Computed values

HSE06 gives gamma-Si3N4 (space group Fd-3m) (+3% uniaxial strain parallel to [111]) a calculated min. direct gap of 4.489 eV. When unstrained Si3N4 (cubic spinel, Fd-3m) is measured, the band gap is 4.8 eV (powder, soft X-ray absorption and emission spectroscopy). PBEsol predicts that MgZrIrIn (space group F-43m) (-1.5% uniaxial strain parallel to [110]) has a calculated min. direct gap of 1.275 eV. HSE06 gives Li2Ba2SbBi (space group P-6m2) a calculated min. direct gap of 1.317 eV. HSE06 predicts that Zn6S5Se (space group R3m) has a calculated min. direct gap of 2.766 eV. HLE17 gives ordered Ga0.5Al0.5N (space group R3m) (-1% biaxial strain parallel to (0001)) a calculated min. direct gap of 3.280 eV. r²SCAN+D3(BJ)-ATM+SOC gives Na2ThBr2I4 (space group C2/m) (remark: doubtful: it relaxed to a cell whose proportions differ from the given one's by over 8%) a calculated min. direct gap of 3.415 eV. PBEsol predicts that ordered CsTa0.5Nb0.5O3 (space group Imm2) (remark: doubtful: it relaxed to a cell whose proportions differ from the given one's by over 8%) has a calculated min. direct gap of 4.102 eV. r²SCAN0 gives Ga2AlP3 (space group P3m1) a calculated min. direct gap of 3.791 eV. vdW-DF-cx predicts that NaRhS2 (space group P-3m1) has a calculated min. direct gap of 1.049 eV. SOGGA11-X gives Rb3AgI4 (space group Cmmm) a calculated min. direct gap of 5.291 eV. PBE0 gives Cu2CdSiSSe3 (space group Cm) (+1.6% uniaxial strain along [100]) a calculated min. direct gap of 2.308 eV, an energy relative to the unstrained structure of 1.273 meV atom⁻¹ and a stress along the uniaxial loading direction (positive for tension) of 1.181 GPa. HSE06+D3 predicts that YOI (space group Pmmn) has a calculated min. direct gap of 4.715 eV. HSE06 gives ordered In0.75Al0.25As0.5Sb0.5 (space group Cmm2) (+0.5% uniaxial strain parallel to [010]) a calculated min. direct gap of 0.502 eV, an energy relative to the unstrained structure of 0.180 meV atom⁻¹ and a stress along the uniaxial loading direction (positive for tension) of 0.384 GPa. DD-r²SCANH gives MgBe2Zn2Se5 (space group R3m) a calculated min. direct gap of 3.688 eV. HSE06 gives Na2HfCl2Br4 (space group C2/m) (in the In2HfCl2Br4 lattice) a calculated min. direct gap of 4.426 eV. TPSS predicts that MgAg2SnTe4 (space group I-42m) has a calculated min. direct gap of 0.209 eV.